PBEsol run on aluminum nitride in F-43m finished: volume = 10.5 Å³ per atom; vs experiment: AlN (P63mc): volume = 10.43 Å³/atom (diffraction)
PBE run on ordered PtNiGe₀.₅Si₁.₅ in Pm finished: volume = 14.2 Å³ per atom
PET-OMat-S (machine-learned potential) run on ferroelectric orthorhombic hafnium oxide, (001) biaxial strain, ε = +1% finished: volume = 11.4 Å³ per atom; vs experiment: unstrained HfO2 (P21/c): volume = 11.53 Å³/atom (diffraction)
PBE+D3(BJ) run on 4Hc-TaSe2 in P63mc finished: volume = 21.0 Å³ per atom; vs experiment: volume = 21.75 Å³/atom (diffraction)
rigid-ion Morse (force field) run on Mg2SnGeO6 in R3 finished: volume = 10.5 Å³ per atom
PET-OMAD-S (machine-learned potential) run on ZrTa₃Si₄ in Pmm2 finished: volume = 16.2 Å³ per atom
LDA run on HfTiC2 in P4/mmm finished: volume = 11.0 Å³ per atom
BLYP run on YGe₂ in P6/mmm finished: volume = 23.5 Å³ per atom
optB88-vdW run on ordered SnSi₁.₅Ge₀.₅C₂ in R3m finished: volume = 15.2 Å³ per atom
PBE run on ordered SnS₁.₂₅Se₀.₇₅ in Cm finished: volume = 26.3 Å³ per atom
rev-vdW-DF2 run on MgPbO₂ in P4mm finished: volume = 17.5 Å³ per atom
PBE run on GaTiO₃ in Pm-3m finished: volume = 11.6 Å³ per atom
PBEsol run on InGaAlN3 in Cm, +1.5% biaxial strain in the (001) plane finished: volume = 12.6 Å³ per atom
PET-MAD-S 1.6 (machine-learned potential) run on ZrTi₂PdSi₄ in Pm, under uniaxial strain of +1.5% in the [010] direction finished: volume = 15.9 Å³ per atom
MACE-MPA-0 (machine-learned potential) run on tantalum nitride in P6₃mc (remark: doubtful: it relaxed to a cell whose proportions differ from the given one's by over 8%) finished: volume = 12.7 Å³ per atom; vs experiment: TaN (P6/mmm): volume = 11.31 Å³/atom (diffraction)
AM05 run on ordered PdGe₀.₂₅Si₀.₇₅ in Cmc2₁ finished: volume = 14.8 Å³ per atom
PBEsol run on Sr2H2ClBr in P4mm finished: volume = 19.9 Å³ per atom
GFN1-xTB (tight binding) run on Si4C in Cm, +0.5% biaxial strain in the (0001) plane finished: volume = 17.5 Å³ per atom
SevenNet-0 (machine-learned potential) run on ordered Hf₀.₅Zr₀.₅O₂ in Pc finished: volume = 11.9 Å³ per atom
SevenNet-0 (machine-learned potential) run on TiO2 in P6222, -4.5% biaxial strain in the (11-20) plane finished: volume = 19.5 Å³ per atom; vs experiment: unstrained TiO2 (P42/mnm): volume = 10.38 Å³/atom (diffraction)
SevenNet-0 (machine-learned potential) run on spinel magnesium gallate in Fd-3m, (001) biaxial strain, ε = -1% finished: volume = 10.7 Å³ per atom
PET-OMAD-S (machine-learned potential) run on ordered Ta₀.₇₅Nb₀.₂₅W₀.₂₅Mo₀.₇₅ in Cmm2, (001) biaxial strain, ε = +1% finished: volume = 16.5 Å³ per atom
GFN1-xTB (tight binding) run on ordered Ga₀.₈Al₀.₂Sb₀.₂As₀.₈ in R3m finished: volume = 24.5 Å³ per atom
GFN1-xTB (tight binding) run on In4P3Sb in Amm2, +1.2% uniaxial strain along [010] finished: volume = 28.3 Å³ per atom